Computed values

crystal & space group & case & experiment & functional & result \\
\hline
PbZnTe$_{2}$ & P3m1 & - & - & DFT (r2SCAN) & electron band mass 0.52 m_e \\
Ru$_{2}$CoSn & F$\bar{4}$3m & - & - & PET-OMat-S (machine-learned potential) & lowest zone-centre optic mode frequency (negative when imaginary) 147.5 cm-1 \\
HgMg2ZnTe4 & Pmm2 & - & - & DFT (r2SCAN) & volume 33 Å³ per atom \\
SrAuAl$_{2}$Ge & I4mm & - & - & LAK & D(E) averaged from about 0.2 eV below to about 0.2 eV above E$_{F}$ 0.231 states/eV per atom \\
cubic antiperovskite Ca$_{3}$GeO & Pm$\bar{3}$m & - & Ca3GeO (Imma): optical gap 0.8 eV (from a Tauc plot for a direct gap, at room temperature, by diffuse reflectance, on a pressed powder) & hybrid DFT (HSE06) & calculated bandgap energy 0.5 eV \\
Sb$_{2}$TeO$_{6}$ & Cmce & - & - & revM11 & E$_{onset}$ (α = 10 μm⁻¹) 7.896 eV; spectral reflectance at 589 nm 10.22 %; refractive index at a wavelength of 589 nm 1.940; absorption index k at 589 nm 0.000; refractive index at a wavelength of 193 nm 2.181; absorption index k at 193 nm 0.000 \\
MnZn & P4/mmm & moments aligned ↑↑↓ & - & DFT (r2SCAN) & magnetic moment per atom 0.5 μ_B/atom \\
Nb$_{4}$VC$_{3}$ & P6$_{3}$/mmc & - & - & DFT-PBEsol & volume 13 Å³ per atom \\